formula	symmetry	case	method	mean atomic volume [A^3/atom]	measured
Bi4CdGe2Zn	I-4, no. 82	-	r²SCAN	33	-
Hf3Rh	Fm-3m	-	HSE	19	-
BaGaGe	P-6m2	-	OFR2	27	-
Ga2Li2Se3Te	C2, no. 5	-1% equibiaxial strain in (010)	GGA-PBEsol	24	-
Ti2Pt2Ni2InAl	P-4m2	-	vdW-DF3-opt2	15	-
As2CaLuNi2	P-3m1, no. 164	-	GGA-PBEsol	18	-
Cu2Sb-type manganese aluminum germanide	-	under an applied pressure of 5 GPa	r²SCAN	14	MnAlGe (P4/nmm) at ambient pressure: volume = 15.15 Å³/atom (diffraction)
O6SbScZn2	R3, no. 146	+2.4% axial strain in the [0001] direction	MACE-MPA-0 (machine-learned potential)	12	-